Calculated properties

| Formula | Space group | Case | Method | Volume [Å³/atom] | measured |
|---|---|---|---|---|---|
| CrTaO4 | Cmmm, No. 65 | -2% biaxial strain in the (001) plane | MACE-MPA-0 (machine-learned potential) | 11.0 | - |
| PbCd4Se5 | Imm2, No. 44 | +1.5% biaxial strain in the (010) plane | PET-OMAD-S (machine-learned potential) | 30.3 | - |
| BiAlO3 | P63/mmc, No. 194 | - | r2SCAN | 12.8 | - |
| Mg3Al2N4 | C2/c, No. 15 | - | PBE | 11.1 | - |
| MnP-type NiSi | - | -1.6% biaxial strain in the (010) plane | PET-MAD-S 1.6 (machine-learned potential) | 11.8 | unstrained NiSi (Pnma): volume = 12.10 Å³/atom (diffraction) |
| SnSSe | P63mc, No. 186 | - | PET-OMat-S+D3(BJ) (machine-learned potential) | 24.2 | - |
| fluorite CdF2 | Fm-3m, No. 225 | +0.8% biaxial strain in the (111) plane | PET-OMat-S+D3(BJ) (machine-learned potential) | 13.6 | unstrained CdF2 (Fm-3m): volume = 13.03 Å³/atom (diffraction) |
| 4H-GeC | - | -1% biaxial strain in the (0001) plane | PBEsol | 11.7 | - |
| TaNbP2 | Imm2, No. 44 | - | PET-MAD-S 1.6 (machine-learned potential) | 15.9 | - |
| cubic Na3SbS4 | - | - | PBE+D3(BJ) | 22.2 | Na3SbS4 (P-421c): volume = 23.39 Å³/atom (diffraction) |
| InGaN2 | P-4m2, No. 115 | +0.5% biaxial strain in the (001) plane | PET-OMAD-S (machine-learned potential) | 13.4 | - |
| famatinite-type Cu3SbSe4 | - | - | MACE-MPA-0 (machine-learned potential) | 23.6 | volume = 22.59 Å³/atom (diffraction) |
| TaNbN2 | Cm, No. 8 | - | PBEsol | 11.3 | - |
| ZnTe | P63mc, No. 186 | - | r2SCAN | 28.3 | ZnTe (F-43m): volume = 28.22 Å³/atom (diffraction) |
| HfMoS5 | Pm | at 2.5 GPa | r2SCAN | 23.3 | - |
| Cs6CdZnBr10 | I-42m, No. 121 | +3% biaxial strain in the (001) plane | PBE | 44.2 | - |
| GdBN2 | R-3c | - | PBE+U | 11.7 | - |
| GeBi2S2Te2 | I-4m2, No. 119 | - | PBE | 28.7 | - |
| AgSbO3 | Pm-3m, No. 221 | - | PBEsol | 12.2 | AgSbO3 (Fd-3m): volume = 13.44 Å³/atom (298 K, diffraction) |
| Ba2RuTaO6 | Fm-3m, No. 225 | - | PBE | 13.6 | - |
| YSc3AlN5 | R3m | - | MACE-MPA-0+D3(BJ) (machine-learned potential) | 11.2 | - |
| SnSi4Ge5 | I-4, No. 82 | +0.8% uniaxial strain along [001] | LDA | 21.8 | - |
| Zr4CdAlC2 | P-6m2, No. 187 | - | PBE | 17.9 | - |
| Pb8Se7Te | C2/m, No. 12 | - | GFN1-xTB (tight binding) | 26.4 | - |